Simulation summary

crystal & symmetry & case & functional & remark & result & experiment \\
\hline
CsYHgSe3 & Cmcm & - & DFT (r2SCAN) & - & V/N 32 A^3/atom & volume = 30.65 Å³/atom (153 K, diffraction) \\
ordered PtGe$_{0.5}$Si$_{0.5}$ & Pmc2$_1$ & - & revTPSS & - & density of states N(E) averaged over approximately E$_F$ ± 0.2 eV 0.226 states/eV per atom & - \\
ordered Ba$_{0.5}$Sr$_{0.5}$Zr$_{0.5}$Ti$_{0.5}$O$_3$ & Pmmm & - & MACE-MPA-0 (machine-learned potential) & - & V/N 14 A^3/atom & - \\
Ag & Fm-3m & - & DFT-PBEsol & - & density of states N(E) averaged over approximately E$_F$ ± 0.2 eV 0.263 states/eV per atom; avg. Fermi velocity v$_F$ 14.21 10⁵ m/s; melting point 1201 K & melting point = 1235 K (fcc) \\
Ni$_3$Si$_5$Sb & P3m1 & - & SevenNet-0 (machine-learned potential) & - & VRH shear modulus G 21.51 GPa; polycrystalline Young's modulus (Hill) 60.57 GPa; elastic stiffness coefficient c$_{11}$ 139.9 GPa; elastic stiffness coefficient c$_{12}$ 96.40 GPa; elastic stiffness coefficient c$_{13}$ 88.27 GPa; elastic stiffness coefficient c$_{33}$ 164.9 GPa & - \\
Pt-Cu compound PtCu & P4mm & -3% strain applied along the [100] axis & DFT (LDA) & doubtful & ΔE vs. the undeformed cell 7.912 meV per atom & - \\
Co-Pd-Pb-Bi compound CoPdPbBi & Amm2 & - & DFT-PBE & - & length of lattice vector a 4.381 Å; lattice parameter b 3.597 Å; length of lattice vector c 10.44 Å & - \\
Ge$_5$Si & P3m1 & at a pressure of 0.5 GPa & PET-OMat-S (machine-learned potential) & - & frequency of the lowest Γ-point optical mode (negative values denote imaginary frequencies) 54.81 cm^-1 & - \\
FePSe$_3$ & R-3 & (0001) plane strained biaxially by -2.4% & PBE+D3(BJ) & doubtful & length of lattice vector a 6.012 Å; length of lattice vector c 17.78 Å; ρ$_{calc}$ 5.796 g/cm3; avg. NN distance r$_{NN}$ 2.280 Å; shortest P–X distance (X in the first shell) 2.163 Å; maximum distance from P to its first-shell neighbors 2.289 Å & - \\
cubic perovskite TiSrO$_3$ & - & (110) plane strained biaxially by -1% & GW (G0W0@PBE) & - & calculated direct band gap 3.545 eV & unstrained TiSrO3 (cubic perovskite, Pm-3m): smallest direct gap = 3.75 eV (Γ-Γ) \\
Sn$_3$ZrS$_6$Se$_2$ & Cm & - & MACE-MPA-0 (machine-learned potential) & without LO-TO splitting & maximum zone-center phonon frequency (no LO-TO splitting) 306 cm^-1 & - \\
AgNaClBr & R3m & - & DFT-PBEsol & - & V/N 23 A^3/atom & - \\
Pd-Ni compound PdNi$_3$ & Cmmm & -0.5% strain applied along the [001] axis & DFT-PBE & - & maximum distance from Ni to its first-shell neighbors 2.607 Å; mean transverse normal strain 0.158 % & - \\
Ru-Co compound Ru$_3$Co & Pmm2 & cell parameters taken from Ru$_3$Pt & DFT (LDA) & - & net magnetization 0.1 μB per atom & - \\
MoNb$_5$C$_3$As$_3$ & P3m1 & - & DFT-PBE & - & density of states N(E) averaged over approximately E$_F$ ± 0.4 eV 0.579 states/eV per atom & - \\
ordered Zn$_{0.25}$Mg$_{0.75}$ & P6$_3$/mmc & - & DFT (r2SCAN) & - & V/N 19 A^3/atom & - \\
CdTiPAs & R3m & - & DFT (LDA) & - & frequency of the lowest Γ-point optical mode (negative values denote imaginary frequencies) 49.12 cm^-1 & - \\
KNaTaNbO6 & Pmmm & -1.6% biaxial strain in the (100) plane & DFT-PBEsol & - & maximum distance from Ta to its first-shell neighbors 1.994 Å; strain component in the direction normal to (100) 0.568 % & - \\
SbTaAs$_2$Cl$_2$ & P3m1 & at a pressure of 4 GPa & DFT (LDA) & - & density of states N(E) averaged over approximately E$_F$ ± 0.2 eV 0.757 states/eV per atom & - \\
Co-Cu-Ga compound CoCu$_2$Ga & P4mm & cell parameters taken from CoCu$_2$Al & DFT-PBEsol & - & density of states N(E) averaged over approximately E$_F$ ± 0.2 eV 0.531 states/eV per atom; avg. Fermi velocity v$_F$ 3.760 10⁵ m/s; electron spin polarization in an energy window around E$_F$ 9.49 %; largest local magnetic moment (spin contribution) 0.266 μ_B & - \\
Si$_2$CGe & P-4m2 & - & LAK & - & calculated direct band gap 0.354 eV & - \\
ordered Ge$_{0.5}$Si$_{2.5}$N$_4$ & I-4 & - & DFT-PBE & - & CBM effective mass 0.74 mₑ & - \\
2H-GaAgO$_2$ & - & - & PET-MAD-S 1.6+D3(BJ) (machine-learned potential) & without LO-TO splitting & maximum zone-center phonon frequency (no LO-TO splitting) 687 cm^-1 & GaAgO2 (3-layer polytype, R-3m): highest zone-centre phonon = 674 cm⁻¹ (powder, Raman) \\
ordered MgS$_{0.25}$Se$_{0.25}$Te$_{0.5}$ & Imm2 & - & DFT-PBEsol & doubtful: it includes the strain energy of another functional's geometry & energy relative to the P4/mmm ordering -21.33 meV per atom & - \\